First-principles data

Task: estimate the DFT-LDA result for B1 Ga5 P6 (No. 156).
Answer: calculated largest energy gap near the Fermi level 0.423 eV and calculated gap between the highest occupied and lowest unoccupied levels 0.423 eV

Task: estimate the GGA-PBE result for Co2 Mo3 Ta3 W1 (No. 146).
Answer: atomic volume 15.7 Å3/atom

Q: What does GGA-PBEsol give for Ca1 Ga1 (No. 63)?
A: The near-Fermi-level density of states (DOS, window half-width ≈ 0.2 eV) is 0.470 states/eV per atom.

Task: estimate the r2SCAN+D3(BJ) result for a P substitutional on Ge in 3C-GeC (substituted fraction x = 1/16) (remark: doubtful: it includes the strain energy of another functional's geometry).
Answer: substitutional energy 1.00 eV

Q: What does GGA-PBE give for a (11-20)-oriented Ga1 In1 P1 Sb1 surface (No. 160) (d_slab = 4.3 Å)?
A: The ionization potential (IP) is 5.20 eV.

Task: estimate the GGA-PBE result for a (010)-oriented Cu5 Mg3 surface (No. 38) (d_slab = 6.0 Å) (remark: doubtful: it includes the strain energy of another functional's geometry).
Answer: E_surf 1.17 J/m^2

Q: What does GGA-PBEsol give for a (101)-oriented Pb2 Pd1 surface (No. 140) (d_slab = 11.1 Å)?
A: The workfunction is 4.07 eV.

Q: What does rVV10 give for a sheet of CdI2-type FeBr2 (P-3m1) (4 layers)?
A: The energy of cleavage is 0.31 J/m^2.

As measured, TiO2 (TiO2 (B), C2/m) has a band gap of 3.0 eV (n-type).
Task: estimate the GGA-PBEsol result for the (001) surface of TiO2(B) (C2/m) (6.3 Å film).
Answer: calculated energy band gap 2.55 eV

Experiment gives Nb2 O5 (orthorhombic T-phase, Pbam) a band gap of 3.42 eV (powder, UV-vis spectroscopy).
Task: estimate the HSE06@PBE result for Nb2 O5 (No. 59).
Answer: calculated smallest valence-to-conduction band gap at the same k-point 4.914 eV

Q: What does DFT-LDA give for a (11-20)-oriented Fe3 Ge2 surface (No. 187) (d_slab = 3.9 Å)?
A: The calculated energy band gap is 0.00 eV.

Task: estimate the r2SCAN+SOC result for a neutral V vacancy in HfNb2VC4 (R3m) (32-atom cell).
Answer: near-Fermi-level density of states (DOS, window half-width ≈ 0.4 eV) 0.317 states/eV per atom